compound & symmetry & case & theory & volume [Å³ per atom] & expt. \\
\hline
ZrCuAl5 & P4/mmm & - & PBEsol & 16.5 & - \\
Sr2Pb4Te5S & C2/m & - & LDA & 32.2 & - \\
Cu2ZnSiSSe3 & Cm & ε_biax = -0.8% in the (001) plane & HSE06 & 20.5 & - \\
ScPt2Al3 & P6/mmm & - & r2SCAN+SOC & 16.5 & - \\
Al4BNP4 & R3m & - & PBEsol & 16.4 & - \\
La4Cu2AuGe & Pmm2 & - & r²SCAN & 26.4 & - \\
Ba2AuSb & Fm-3m & - & HSE06 & 35.4 & - \\
Ga3AlN4 & P3m1 & ε_biax = +2.4% in the (0001) plane & r²SCAN & 11.6 & - \\
AlBAsSb & R3m & - & PBEsol & 20.6 & - \\
La2Zr2O5Se2 & I4/mmm & pressure: 6 GPa & r2SCANh+SOC & 17.9 & - \\
Co2PdSn4 & R-3m & - & MACE-MPA-0 (machine-learned potential) & 19.4 & - \\
WMo2Mn & Imm2 & - & MACE-MPA-0 (machine-learned potential) & 14.9 & - \\
tetradymite (Bi2Te2S) & R-3m & - & r2SCAN+rVV10+SOC & 31.7 & volume 32.48 Å³/atom (diffraction) \\
Al2NP & R3m & ε_biax = -2.4% in the (0001) plane & r2SCAN+D3(BJ) & 14.2 & - \\
SnGeSeTe & R3m & - & r²SCAN & 28.2 & - \\
InAl5As6 & R3 & - & LDA & 23.0 & - \\
half-Heusler NbIrGe & - & ε_[111] = +1.5%, uniaxial & PBEsol & 17.7 & unstrained NbIrGe (Pnma): volume 15.52 Å³/atom (diffraction) \\
PbHg2ZnS4 & I-42m & - & PBEsol & 25.4 & - \\
O & Cmcm & - & HSE06+D3 & 12.4 & - \\
Mg5ZnTe6 & P-31m & - & LDA & 25.3 & - \\
ScAlN2 & P-4m2 & ε_biax = -1% in the (110) plane & AM05 & 12.2 & - \\
Pb4CGe3 & P-4m2 & ε_biax = +1.5% in the (001) plane & PBEsol & 28.3 & - \\
Ba2CoGa & R3m & - & PET-OMat-S (machine-learned potential) & 36.4 & - \\
SrZrAu2 & P4/mmm & - & PBEsol & 22.8 & - \\